Mn2RhCu4 (space group Cmmm, #65) / r²SCAN / shear modulus 62 GPa / Young's modulus E 163 GPa
K3Ni2SbO6 (space group C2/m, #12) / r2SCAN+rVV10 / maximum local magnetic moment 1.65 Bohr magnetons / magnetisation μ_0M 0.00 T / energy of the lowest non-ferromagnetic order relative to the ferromagnetic state -2 meV per magnetic atom
Mn3Fe9O16 (space group P2_1/m, #11) / r2SCAN+U / incompressibility 174 GPa
Ca4VO5 (space group R-3m) / r²SCAN / incompressibility 130 GPa
ZnTi2GeS6 (space group Pm, #6) / r2SCAN+rVV10 / volumetric mass density 3.55 g/cm^3 / energy relative to the most stable decomposition products 37 meV per atom / atomization energy per atom 4.53 eV atom⁻¹ / density of states at the Fermi level 0.13 per eV per atom
VWFe6 (space group Amm2, #38) / OFR2 / heat of formation 0.09 eV atom⁻¹
La2VO5 (space group P2_1/m, #11) / r2SCAN+U / net magnetic moment μ 0.00 μB per atom
AlCr2TiN4 (space group P3m1, #156) / r²SCAN (remark: the magnetic order is undecided) / maximum local magnetic moment 2.57 Bohr magnetons / magnetisation μ_0M 0.00 T / abs((N_↑ − N_↓)/(N_↑ + N_↓)) at E_F 0.00 % / energy of the lowest non-ferromagnetic order relative to the ferromagnetic state -121 meV per magnetic atom
ScHfSi (space group Fmmm) / r²SCAN / volumetric mass density 7.24 g/cm^3 / energy relative to the most stable decomposition products 113 meV per atom / atomization energy per atom 5.66 eV atom⁻¹ / density of states at the Fermi level 1.16 per eV per atom
HgIn2GeAs4 (space group I-42m, #121) / HSEsol / average volume per atom 26.1 Å^3/atom
NaCdAs (space group P4/nmm, #129), compare: structure / LDA / LDA equilibrium volume 22.07 Å^3/atom / LDA-calculated formation enthalpy ΔH_f at 0 K -0.361 eV atom⁻¹; vs experiment: NaCdAs (Pnma): volume 22.71 Å³/atom (diffraction)
Y2ZrGeTe6 (space group Pmn2_1, #31) / r2SCAN+rVV10 / net magnetic moment μ 0.00 μB per atom
CsFeSe2 (space group Immm, #71) / r²SCAN / heat of formation -0.99 eV atom⁻¹
CoMn2S3 (space group P-4m2, #115) / r2SCAN+rVV10 / volumetric mass density 3.71 g/cm^3 / energy relative to the most stable decomposition products 13 meV per atom / atomization energy per atom 4.41 eV atom⁻¹
La4Cr4O11 (space group Pm, #6) / the RPA on the spins' coupling (on r2SCAN+U's orbitals) / RPA ferromagnetic stabilization energy -268 meV per magnetic atom
Mg3WP4 (space group C2/c, #15) / r2SCAN+rVV10 / average volume per atom 17.5 Å^3/atom
Zr9C (space group P-3m1, #164) / r²SCAN / heat of formation -0.20 eV atom⁻¹
NiSc2Se5 (space group C2/m, #12) / r2SCAN+rVV10 / heat of formation -1.19 eV atom⁻¹
Mo2TeS7 (space group P1) / r2SCAN+rVV10 / relative mass taken up as O2 in the first step 23.5 %
TaPtCu (space group Pnma), (101) surface / r²SCAN / vacuum work function 4.34 eV
CuF2 (space group P4_122, #91) / r2SCAN+rVV10 / maximum local magnetic moment 0.72 Bohr magnetons / magnetisation μ_0M 0.00 T / energy of the lowest non-ferromagnetic order relative to the ferromagnetic state -87.1 meV per magnetic atom; vs experiment: CuF2 (monoclinic distorted rutile, P21/c): ordered moment 0.75 μB (for Cu, neutron powder diffraction)
Er2MoO5 (space group C2/m, #12) / r²SCAN / volumetric mass density 8.25 g/cm^3 / energy relative to the most stable decomposition products 11 meV per atom
PtHf2S5 (space group P1, #1) / r2SCAN+rVV10 / heat of formation -1.45 eV atom⁻¹
HgNi3O4 (space group P6_3/mmc, #194), (10-11) slab / r2SCAN+U (remark: may be polar) / E_surf 1.28 J/m²
Ba8W8C15 (space group P1) / r2SCAN+rVV10 (remark: the magnetic order is undecided) / maximum local magnetic moment 0.12 Bohr magnetons / magnetisation μ_0M 0.00 T / abs((N_↑ − N_↓)/(N_↑ + N_↓)) at E_F 13 %
Co2NiCuBe3 (space group I4mm, #107) / r²SCAN / net magnetic moment μ 0.47 μB per atom
NiTe (space group P-3m1, #164) / r2SCAN+rVV10 / volumetric mass density 7.05 g/cm^3 / atomization energy per atom 3.86 eV atom⁻¹ / density of states at the Fermi level 0.687 per eV per atom; vs experiment: NiTe (P63/mmc): cohesive energy 660 kJ/mol (heats of formation); NiTe (imgreite, P63/mmc): density 8.47 g/cm³ (calculated from X-ray cell)
RhTaMoO7 (space group P2_1, #4) / r2SCAN+rVV10 / heat of formation -2.15 eV atom⁻¹
Ru3WO8 (space group Immm, #71) / r²SCAN / computed energy gap 0.00 eV
CrNiAg2 (space group Pma2, #28) / r²SCAN / average volume per atom 14.7 Å^3/atom
GdV (space group P2_1/c, #14) / r²SCAN / average volume per atom 24.0 Å^3/atom
Zr2SnS6 (space group P-31m, #162) / r2SCAN+rVV10 / heat of formation -1.31 eV atom⁻¹